Q: What does r2SCAN give for CrTa3Se6 [P6322]?
A: The largest atomic moment is 3.19 μB, the magnetisation is 0.18 T, the size of the spin polarisation at Fermi level is 82 % and the lead of parallel spins over the best other order is 28 meV per magnetic atom.

Q: What does r2SCAN give for TaNb$_{4}$B$_{6}$ [Cmmm]?
A: The shear modulus is 215 GPa and the Young's modulus is 516 GPa.

Task: estimate the HSE06 result for Ca9Ge3O2 [P-3m1].
Answer: calculated least direct gap 0.69 eV and calculated band gap with spin-orbit coupling 0.65 eV

Q: What does r2SCAN give for Pd$_{2}$CdAl [Fm$\bar{3}$m]?
A: The net magnetic moment is 0.00 μB per atom.

Q: What does the study of adsorption in BEEF-vdW (on RPBE's structures) give for the (01$\bar{1}$8) facet of CrFeCo$_{4}$Al$_{2}$ [R$\bar{3}$m]?
A: The spread of the adsorption energy of H over BEEF-vdW's ensemble is 0.09 eV.

Task: estimate the r2SCAN result for Sc$_{3}$InS [Pnma].
Answer: density 4.40 g/cm³, energy above competing phases 7 meV/atom, cohesive energy 4.62 eV/atom and states at Fermi level 0.62 per eV per atom

Q: What does r2SCAN+U give for BaY$_{2}$NiO$_{5}$ [Immm]?
A: The elongation of the equilibrium shape is 1.07, the flatness of the equilibrium shape is 1.084, the mean surface energy of the equilibrium shape is 1.13 J/m², the formation energy of a 5 nm particle is -3.003 eV per atom and the sphericity of the equilibrium shape is 0.93.

Q: What does r2SCAN give for the (102) surface of SrNi2Ge2 [I4/mmm] (no spin)?
A: The work function is 3.83 eV.

Q: What does r2SCAN give for LiGeAsTe [Pca2$_{1}$]?
A: The formation energy is -0.43 eV per atom.

Task: estimate the r2SCAN+rVV10 result for the (100) facet of Zn$_{4}$BeS$_{5}$ [I$\bar{4}$m2].
Answer: surface energy 0.69 J/m²

Q: What does r2SCAN give for the (001) facet of LaPd$_{2}$Cu [Pnma]?
A: The work function is 3.36 eV.

Task: estimate the r2SCAN result for interstitial boron (B$_{\mathrm{i}}$) in Sc$_{3}$RhO [Cmcm].
Answer: binding energy of one added B atom 0.08 eV, volume that one added B atom takes up 8.3 Å³ and change of the cell's net moment with one B atom added 0.00 μB

Task: estimate the the study of adsorption in HSE06 (starting from r2SCAN's structures) result for the (112) facet of ZrCuGeAs [P4/nmm].
Answer: adsorption energy of H by HSE06 -0.65 eV, adsorption energy of OH by HSE06 -1.321 eV and adsorption energy of H less that of OH by HSE06 0.67 eV

Task: estimate the HSE06 result for LuAlO$_{3}$ (LuAP) [Pnma].
Answer: complexity factor of the electrons in HSE06 1, electron mass in HSE06, in the lightest direction 0.41 mₑ, electron mass in HSE06, in the heaviest direction 0.45 mₑ, least vertical distance from the electrons' band to the next, near its edge, in HSE06 0.46 eV, assured complexity factor of the electrons in HSE06 1 and assured density-of-states mass of the electrons in HSE06 0.42 mₑ

Task: estimate the r2SCAN result for Nb6GaC4 [Cmcm].
Answer: net magnetic moment 0.00 μB per atom

Task: estimate the r2SCAN+rVV10 result for B2 YZn.
Answer: formation energy -0.38 eV per atom
In the lab, it shows a formation enthalpy of -89.79 kJ/mol (powder, 298 K, zinc vapour pressure by dew point).